[rVV10] In2Al5GaTe4S4 (Cm): atomic volume = 27.9 A^3/atom
[HSE06 hybrid DFT] Ga2SiTe (I-42d, no. 122): atomic volume = 25.9 A^3/atom
[r2SCAN+rVV10] AsCrHf (P-62m, no. 189): atomic volume = 15.2 A^3/atom
[r2SCAN meta-GGA] LaAlS3 (R-3c): atomic volume = 20.5 A^3/atom
[PET-OMat-S (machine-learned potential)] PtSnU (P-62m, no. 189): atomic volume = 22.2 A^3/atom [expt.: PtSnU (F-43m): volume = 24.14 Å³/atom (diffraction)]
[optPBE-vdW] AcBaIO2 (I4mm, no. 107): atomic volume = 27.7 A^3/atom
[r2SCAN+rVV10] CrRu5V6 (Immm, no. 71): atomic volume = 13.0 A^3/atom
[r2SCAN meta-GGA] CrO4Sn (I-4m2, no. 119): atomic volume = 12.1 A^3/atom
[DFT (PBEsol)] AuHf3N (Pm-3m, no. 221): atomic volume = 16.6 A^3/atom
[r2SCAN+SOC] TiPt5 (Cmmm): atomic volume = 15.1 A^3/atom
[r2SCAN meta-GGA] Al4As6GaIn (Cm, no. 8): atomic volume = 23.7 A^3/atom
[BEEF-vdW] BrClZr (R3m, no. 160): atomic volume = 24.9 A^3/atom
[r2SCAN+SOC] Ir3Ru (P4/mmm, no. 123): atomic volume = 14.0 A^3/atom
[SevenNet-0 (machine-learned potential)] Co2Pt2Ni5 (C2/m): atomic volume = 12.0 A^3/atom
[PET-OMat-S (machine-learned potential)] Ba3Ag2Sn2 (C2/m): atomic volume = 36.5 A^3/atom
[DFT (PBEsol)] AlMgSbTe (Cm, no. 8): atomic volume = 31.3 A^3/atom
[r2SCAN meta-GGA] CSSe2Tl2 (Cc, no. 9): atomic volume = 27.3 A^3/atom
[MACE-MPA-0 (machine-learned potential)] Li2Mn2TiSe6 (P-31m): atomic volume = 20.0 A^3/atom
[DFT-LDA] Br2K2ORb2 (I4/mmm, no. 139): atomic volume = 30.1 A^3/atom
[DFT (PBEsol)] Si2AsNO (P21): atomic volume = 15.5 A^3/atom
[MACE-MPA-0 (machine-learned potential)] NaBeZn3P3 (Cm): atomic volume = 18.4 A^3/atom
[rigid-ion Morse (force field)] Mg2Ge3O8 (C2/m): atomic volume = 10.6 A^3/atom
[r2SCAN meta-GGA] AuCl6CsCuRb (I-4m2, no. 119): atomic volume = 27.4 A^3/atom
[PET-OMat-S (machine-learned potential)] Cu4W (C2/m, no. 12): atomic volume = 13.1 A^3/atom